1. calcium ferrite-type SrIn₂O₄: GW (G0W0@r2SCAN) theoretical Eg 3.9 eV; vs experiment: band gap = 3.67 eV (orthorhombic, powder, diffuse reflectance)
2. Cu2GaBS4 (space group I-4): HSE06 with spin-orbit coupling theoretical Eg 3.0 eV
3. triclinic Ca₃LaCr₂Ti₂O₁₂ (space group P1): HSE06 theoretical Eg 1.9 eV
4. orthorhombic BaDyCuTe₃ (space group Cmcm): HSE06 (remark: 4f levels left out) theoretical Eg 1.2 eV
5. rhombohedral NaCeSe₂ (space group R3̄m): r2SCAN+rVV10 theoretical Eg 0.9 eV
6. rhombohedral RbK₂Au₃P₂ (space group R3̄m): HSE06 theoretical Eg 1.7 eV
7. orthorhombic Ga₂Se₂S (space group Imm2): HSE06 theoretical Eg 2.4 eV
8. tetragonal AgFe₂GaTe₄ (space group I4̄2m): r2SCAN+rVV10 theoretical Eg 0.3 eV